Computed values

With AM05, we obtain for Hf3 O1 Pb1 (Cmcm) a near-Fermi-level density of states (DOS, window half-width ≈ 0.2 eV) of 0.558 states/eV per atom. With HSE06, we obtain for Ag1 Cu2 S4 Sb1 (I-42m) a calculated energy gap of 0.74 eV. Calculations on Al4 Ga2 P7 Sb1 (Imm2) with PBEsol yield a volume per atom of 21.5 Å3/atom. Calculations on Mg3CdO4 (Pmmm) with DD-r2SCANH yield a calculated direct gap E_g,dir of 5.619 eV. Calculations on Co5 Mn3 Pd2 (P3m1) with r2SCAN yield a volume per atom of 12.9 Å3/atom. With PBEsol, we obtain for Fe1 In1 O6 Zn3 (R3m) a lattice parameter a of 3.264 Å, a c-axis lattice parameter of 41.17 Å, a theoretical density of 6.068 g/cc and an average distance from each atom to its closest neighbor of 1.959 Å. With HSE12s, we obtain for Mo3VS8 (P63/mmc) a calculated energy gap of 0.00 eV. With BLYP, we obtain for L12 TiPd3 (Pm-3m) a bulk modulus of 154 GPa. Experimentally, unstrained MnSO4 (Cmcm) has a volume of 12.09 Å³/atom (diffraction). Calculations on α-MnSO4 (-3.6% equibiaxial strain in (001)) with r2SCAN yield a volume per atom of 11.6 Å3/atom. With r2SCAN, we obtain for Na3PO4 (Pnma) (remark: doubtful) a directional harmonic mean hole mass ⟨1/m_h*⟩⁻¹ of 6.883 m0. Calculations on Br2 Cl2 Cs2 F2 Si1 (Fmmm) with BLYP (remark: doubtful: it includes the strain energy of another functional's geometry) yield an E_form of -2.08 eV atom⁻¹. With r2SCAN, we obtain for Ge2 Si7 Sn5 (R3m) (-2.4% biaxial strain in (10-10), no Poisson relaxation) an average distance from each atom to its closest neighbor of 2.437 Å, a shortest Sn–X distance (X in the first shell) of 2.526 Å and a d_max from Sn to its first coordination shell of 2.761 Å. With r2SCAN, we obtain for FeCo9Ni2 (P3m1) a C44 of -75.09 GPa and a largest single-site spin moment (m_max) of 2.760 μ_B. When C2H8CdI2N4S2 (P21/c) is measured, a = 10.481, b = 7.64, c = 15.133 Å (single crystal, 293 K, single-crystal X-ray diffraction, on the paper's own axes). With HSE06+D3, we obtain for C2H8CdI2N4S2 (P21/c) a lattice parameter a of 10.55 Å, a unit-cell edge length b of 7.593 Å, a c-axis lattice parameter of 15.19 Å, a theoretical density of 2.829 g/cc, an average distance from each atom to its closest neighbor of 1.385 Å and a lattice parameter β (conventional cell) of 91.17 °. Calculations on Ge4 Ir1 (P3121) (-4.5% equibiaxial strain in (0001)) with r2SCAN yield a calculated energy gap of 0.00 eV. With PET-OMAD-S (machine-learned potential), we obtain for Ca1 Pb2 Te3 (P-3m1) a volume per atom of 33.0 Å3/atom.